Computed values

DFT-LDA run on germanium telluride, nanosheet (remark: doubtful) finished: mean electron effective mass = 0.07 electron masses
HSE03 run on (11-20) ZnCdSeTe surface in P3m1, no. 156, 8.7 Å film finished: electron affinity = 3.76 eV
LAK run on BiSbSTe2, nanosheet finished: ionization potential = 5.13 eV
DFT (PBEsol) run on BiSrBa3Sb in Imm2, no. 44 finished: mean distance from Sr to its 5 nearest neighbours = 3.574 Å
DFT (PBE) run on ZrTiSi2 in Pmc21 finished: density of states within about 0.4 eV of the Fermi level = 0.393 states/eV per atom
PBE+D3(BJ) run on WSTe in Pm, no. 6 finished: calculated band gap = 0.00 eV
DFT (PBEsol) run on (010) orthorhombic platinum silicide surface in Pnma, no. 62, 7.2 Å film finished: work function = 4.94 eV [measured: PtSi (Pnma): work function = 5.4 eV (approximate mid-value of reported values)]
DFT (r2SCAN) run on Sn2HfS6 in C2/m, no. 12, nanosheet, 1 layer finished: calculated band gap = 1.37 eV
DFT (PBE) run on lead selenite in P2_1/m, no. 11 finished: volume = 16.9 Å³ per atom [measured: volume = 16.00 Å³/atom (diffraction)]
DFT (r2SCAN) run on Al2PdLi in Fm-3m, no. 225, Ni at the Pd position, 12.5% Ni (remark: doubtful) finished: density of states within about 0.4 eV of the Fermi level = 0.209 states/eV per atom
DFT (PBEsol) run on Pb2TeS in P4/mmm, no. 123 finished: bulk modulus = 51 GPa
DFT (PBEsol) run on Cd3SSe2 in Cm finished: volume = 27.1 Å³ per atom
MS2 run on (110) zinc-blende aluminum arsenide surface, 4.0 Å film finished: ionization potential = 5.95 eV [measured: AlAs (F-43m): ionisation energy = 6 eV]
LAK run on GeSb2Se2Te2 in R3m, no. 160 finished: calculated smallest direct gap = 0.568 eV
DFT (r2SCAN) run on InAl2Sc3N6 in Cm, no. 8 finished: mean electron effective mass = 0.56 electron masses
DFT-LDA run on Ni5Pt4Fe3 in Pmmm, no. 47 finished: density of states within about 0.4 eV of the Fermi level = 1.003 states/eV per atom, spin polarisation near the Fermi level = -52.97 %, largest spin moment on one atom = 3.034 μB
DFT (PBE) run on (0001) hexagonal SnTi3 surface, 4.7 Å film finished: work function = 4.25 eV
DFT (PBEsol) run on (11-20) CdBe3S3Se surface in R3m, no. 160, 3.6 Å film finished: ionization potential = 6.50 eV
PBE+D3(BJ) run on Ga2AlIn9As12 in Cm, no. 8 finished: formation energy = -0.19 eV per atom
MACE-MPA-0 (machine-learned potential) run on (110) rutile-type silica surface, 11.9 Å film finished: surface energy = 0.96 J/m² [measured: SiO2 (phase not stated): mean surface energy = 0.2577 J/m² (powder, filler surface in air, sum of dispersion and polar components, gravimetric wetting measurement)]
GLLB-SC run on Mo2S3Te in Cm, no. 8, nanosheet, 2 layers finished: calculated smallest direct gap = 0.814 eV
DFT (PBE) run on Al2CaCGe in P3m1, no. 156, neutral Al vacancy (4-fold site), 30-atom cell finished: density of states within about 0.4 eV of the Fermi level = 0.173 states/eV per atom
PET-OMAD-S (machine-learned potential) run on In2SbAs in P-4m2, no. 115 finished: volume = 31.4 Å³ per atom
DFT (PBEsol) run on (001) B20 osmium monosilicide surface, 11.9 Å film finished: surface energy = 3.03 J/m²
DFT (PBEsol) run on Al2PAs in Pmn21 finished: shear modulus (Hill average) = 42.56 GPa, Young's modulus (Hill average) = 108.3 GPa, highest zone-centre vibration of the computed cell = 425.9 cm⁻¹
DFT (PBEsol) run on L10-ordered MnIr finished: density of states within about 0.4 eV of the Fermi level = 1.057 states/eV per atom, largest spin moment on one atom = 2.327 μB
DFT-LDA run on Ge2Se3S, nanosheet (remark: doubtful) finished: density of states within about 0.4 eV of the Fermi level = 0.275 states/eV per atom
DFT (PBE) run on Ag2BaAs2 in I4/mmm, no. 139, neutral As vacancy, 25-atom cell, from the pure elements finished: formation energy = 0.92 eV
PW91 run on In2Sc3N5, slab cut parallel to the (100) plane, about 9 Å thick ({211} on the underlying cubic axes), with Al for the outermost Sc finished: electron affinity = 4.37 eV
DFT (PBEsol) run on filled skutterudite Os4LaP12 in Im-3, no. 204, Te at the P position, 1 in 24 finished: lattice constant a = 8.131 Å, mean distance from the doped site to its 4 nearest neighbours = 2.516 Å, change in volume per atom = 2.201 %
DFT (PBE) run on (100) Co2CSe surface in Pmn2_1, no. 31, 8.3 Å film finished: calculated band gap = 0.00 eV
DFT (PBEsol) run on (001) Nb2Ta3 surface in C2/m, no. 12, 15.4 Å film finished: density of states within about 0.2 eV of the Fermi level = 1.125 states/eV per atom